DFT results

Calculations on InGaP2 (space group P3m1) (-3% uniaxial deformation along [1-100], cell otherwise fixed) with DFT (PBE) yield an E(ε) − E(0) of 8.549 meV per atom and a uniaxial stress (+ tensile, − compressive) of -3.852 GPa. With DFT (PBEsol), we obtain for NaAg4Sb2 (space group R-3m) (+3% uniaxial strain along [1-100]) a V/N of 21.9 Å³/atom. With DFT (PBEsol), we obtain for Na2TaNbO6 (space group R3) a formation energy from the elements of -2.67 eV/atom. Calculations on CaSbI (space group Fmmm) with DFT (PBE) yield a DOS near EF (about ±0.2 eV) of 0.491 states/eV per atom. With DFT (PBEsol), we obtain for IrPd2NiGe2 (space group P-4m2) a length of lattice vector a of 3.673 Å, a c lattice constant of 6.356 Å, a D_calc of 11.80 g/cm^3, a mean nearest-neighbor separation of 2.423 Å, a shortest Ge–neighbor distance in the first coordination shell of 2.420 Å and a distance from Ge to its farthest first-shell neighbor of 2.706 Å. With r2SCAN meta-GGA, we obtain for LaBa2NbO6 (space group P4/mmm) a V/N of 16.7 Å³/atom. Experiment gives LaBa2NbO6 (C2/m) a volume of 16.10 Å³/atom (diffraction). Calculations on 2H-SiC (space group P63mc) (-1.5% uniaxial strain along [11-20]) with DFT (PBEsol) yield an E(ε) − E(0) of 3.579 meV per atom and a uniaxial stress (+ tensile, − compressive) of -7.399 GPa. Calculations on Hg3SeTe2 (space group I-4m2) (keeping the Cd3SeTe2 lattice) with MACE-MPA-0 (machine-learned potential) yield a polycrystalline shear modulus in the Voigt-Reuss-Hill approximation of 13.48 GPa, an aggregate Young's modulus Y (VRH) of 36.25 GPa, an elastic constant C11 of 62.62 GPa, an elastic constant C12 of 21.47 GPa, an elastic constant C13 of 33.96 GPa and an elastic constant C33 of 47.16 GPa. Calculations on a two-dimensional crystal of TlGaTe2 (uniaxial ΔL/L0 = +0.75% along the in-plane direction orthogonal to a shortest lattice vector) with HSE06@PBE yield a calculated band-gap energy of 1.25 eV. With r2SCAN meta-GGA, we obtain for NbTi5C2N2 (space group C2) (+1% equibiaxial strain in (001)) a length of lattice vector a of 9.197 Å, a b-axis lattice constant of 5.343 Å, a c lattice constant of 5.752 Å, a D_calc of 5.351 g/cm^3, a mean nearest-neighbor separation of 2.109 Å and a shortest N–neighbor distance in the first coordination shell of 2.097 Å. Calculations on Sn2CSe6 (space group C222) (1.5 GPa) with PET-OMAD-S (machine-learned potential) yield a V/N of 31.2 Å³/atom. Calculations on Pb2ZrTiO6 (space group Pmm2) (+1.5% equibiaxial strain in (010)) with DFT-LDA yield a calculated band-gap energy of 2.18 eV. With SCAN, we obtain for a sheet of Mo2S3Se a calculated band-gap energy of 1.63 eV. With PET-OMat-S (machine-learned potential), we obtain for SrBaTi2O6 (space group P4/mmm) (+1% equibiaxial strain in (001)) a V/N of 12.9 Å³/atom. Calculations on ScSbTe3 (space group C2) with DFT-LDA yield a Sc-site bond length averaged over the 6 nearest neighbours of 2.948 Å. With HSE06@PBE, we obtain for MgHg3S3Se (space group Pm) a calculated band-gap energy of 0.82 eV. With SCAN, we obtain for rock-salt ScN (space group Fm-3m) (remark: without LO-TO splitting) a highest phonon wavenumber at q = 0 (without LO–TO splitting) of 312 cm^-1. Experimentally, ScN (Fm-3m) has a highest zone-centre phonon of 340.7 cm⁻¹ (film, spectroscopic ellipsometry). With PET-OMAD-S (machine-learned potential), we obtain for SiGe (space group R-3m) a lowest zone-centre optic mode frequency (negative when imaginary) of 69.62 cm^-1. Calculations on a two-dimensional crystal of HfVSe2Te2 (uniaxial ε = +2% along the shortest lattice translation) with DFT (PBE) yield a DOS near EF (about ±0.2 eV) of 0.564 states/eV per atom, a degree of spin polarisation around EF of 73.88 %, a maximum atom-resolved spin moment of 1.448 Bohr magnetons, an E(ε) − E(0) of 2.391 meV per atom and a uniaxial stress (tension positive) of 0.884 N/m. With r2SCAN meta-GGA, we obtain for Cd2SSe (space group P-4m2) (+3% equibiaxial strain in (001)) a V/N of 27.5 Å³/atom. Calculations on a two-dimensional crystal of SbNbC2 (uniaxial ΔL/L0 = +2.4% along the in-plane direction orthogonal to a shortest lattice vector) with PBE+SOC yield a calculated Eg^dir of 1.547 eV. Calculations on MgCo6Si6 (space group P6/mmm) (on the lattice of MgCo6Ge6) with SCAN yield a calculated band-gap energy of 0.00 eV. Calculations on KCaCl3 (space group Pm-3m) with DFT (PBE) yield an effective mass of electrons of 0.46 mₑ. With DFT (PBEsol), we obtain for cubic perovskite RbZnF3 (space group Pm-3m) (+1% biaxial strain in the (110) plane) an effective mass of electrons of 0.42 mₑ.